DFT results

Within PET-MAD-S 1.6 (machine-learned potential), WC-type tantalum arsenide (remark: without LO-TO splitting) is found to have a top optical phonon of 253 cm-1. Experiment gives TaAs (non-centrosymmetric body-centred tetragonal, I41md) a highest zone-centre phonon of 260.9 cm⁻¹ (single crystal, 300 K, polarized Raman scattering).
half-Heusler GdNiSb was studied in HSE06, where its net moment equals 2.33 μB/atom.
Zn3STe2 (C222) (+1.2% biaxial strain in the (001) plane) was studied in PBE, where its calculated band gap equals 1.03 eV.
Within LDA, Nb2WMo (P2/m) (-2.4% biaxial strain in the (100) plane) is found to have a calculated band gap of 0.00 eV.
A two-dimensional structure of bismuth telluride was studied in LAK, where its ionization energy equals 5.62 eV.
Within LDA, Sr$_2$FeI$_6$ (Fm$\bar{3}$m) is found to have an energy of formation of -1.32 eV/atom.
Within PBEsol, RbKS3 (Cmc21) (-3% uniaxial strain along [001]) is found to have a longest distance from K to its first shell of neighbours of 3.683 Å and a mean transverse strain of 0.722 %.
Within PBE, rock salt scandium antimonide (Fm$\bar{3}$m) (remark: without LO-TO splitting) is found to have a top optical phonon of 207 cm-1.
Within MACE-MPA-0 (machine-learned potential), CoAgCu (P3m1) (-3% biaxial strain in the (0001) plane) is found to have a volume of 13.3 Å³/atom.
BaPtSi (P2$_1$3) was studied in r2SCAN, where its density of states within about 0.4 eV of the Fermi level equals 0.251 states/eV per atom.
SnGe$_4$S$_2$Se$_3$ (R3m) (ε$_{biax}$ = +1% in the (10$\bar{1}$0) plane) was studied in LDA, where its strain normal to the (10-10) plane equals -0.708 %.
Within PET-OMat-S (machine-learned potential), RhCo2Ni (P4/mmm) is found to have a volume of 11.8 Å³/atom.
Within r2SCAN, Co$_2$Ti$_2$SiGe (P$\bar{6}$m2) is found to have a density of states within about 0.2 eV of the Fermi level of 0.674 states/eV per atom, a spin polarisation near the Fermi level of 0.95 % and a largest spin moment on one atom of 1.892 μB.
Within r2SCAN, CdB4Ge (Pmmm) is found to have a density of 5.871 g/cm³, a mean distance to the nearest neighbour of 2.069 Å, a lattice constant a of 3.105 Å, a lattice constant b of 3.846 Å, a lattice constant c of 5.408 Å and a mean distance from the Ge site to its 12 nearest neighbours of 2.629 Å.
Mg$_2$ZrSnO$_6$ (I4/m) was studied in rigid-ion Morse (force field), where its lowest optical phonon at the zone centre (negative if imaginary) equals -250.9 cm⁻¹.
Within PBE+D3(BJ), TaW$_3$Se$_8$ (Pmm2) (+3% biaxial strain parallel to (010), zero out-of-plane strain) is found to have a mean distance to the nearest neighbour of 2.565 Å, a shortest distance from Se to its first shell of neighbours of 2.560 Å and a longest distance from Se to its first shell of neighbours of 2.603 Å.
Within CHGNet 0.3.0 (machine-learned potential), PdNiGeSi (P2$_1$/m) (ε$_{biax}$ = +1.5% in the (001) plane) is found to have a volume of 14.5 Å³/atom.
bismuth antimonate (I4$_1$/a) (at a pressure of 7.5 GPa) was studied in PBE, where its mean electron mass equals 0.78 m_e.
Within HSE06, ScGa$_2$AlO$_6$ (R3) is found to have a calculated band gap of 5.91 eV.
Within AM05, PtCuAl$_2$ (P$\bar{3}$m1) is found to have a volume of 15.8 Å³/atom.
Within r2SCAN, PtPdGeSi (P21/m) (+0.5% biaxial strain in the (100) plane) is found to have a volume of 15.8 Å³/atom.
A two-dimensional structure of cadmium iodide (in-plane ε$_{xx}$ = ε$_{yy}$ = +2.25%) was studied in PBEsol, where its ionization energy equals 6.44 eV.
CTi$_3$O$_8$ (P3m1) was studied in SevenNet-l3i5 (machine-learned potential), where its volume equals 20.2 Å³/atom.
Within r2SCAN, Sc$_2$AlN$_3$ (P$\bar{3}$m1) (at a pressure of 3 GPa) is found to have a calculated smallest direct gap of 2.272 eV.
Within optB88-vdW, alpha-gallium oxide (R$\bar{3}$c) is found to have a hole mass (harmonic mean over directions) of 1.398 m_e.
iridium was studied in RPBE, where its volume equals 14.7 Å³/atom. Experiment gives it a volume of 14.15 Å³/atom (diffraction).
Within PET-OMAD-S (machine-learned potential), In$_5$N$_2$P$_2$As (I$\bar{4}$m2) (ε$_{biax}$ = +2% in the (001) plane) is found to have a volume of 21.8 Å³/atom.
Within PBEsol, PdAg$_3$Cu$_2$Sn$_2$ (Pm) is found to have a volume of 16.3 Å³/atom.
LiV2O4 (P2/m) was studied in r2SCAN, where its largest spin moment on one atom equals 1.545 μB.
Within LDA, Zn5Se2Te3 (I-4m2) is found to have a calculated smallest direct gap of 1.050 eV.
wurtzite nickel oxide (same cell size and shape as ZnO) was studied in PBE, where its density of states within about 0.2 eV of the Fermi level equals 0.828 states/eV per atom, its mean Fermi velocity equals 1.938 10⁵ m/s, its spin polarisation near the Fermi level equals -97.16 % and its largest spin moment on one atom equals 1.562 μB. When unstrained NiO (NaCl type) is measured, the ordered moment is 1.8 μB (for Ni, low temperature, neutron diffraction).
Within vdW-DF-cx, MgHgSe$_2$ (P3m1) (-2.25% uniaxial strain parallel to [1$\bar{1}$00]) is found to have a calculated band gap of 0.40 eV.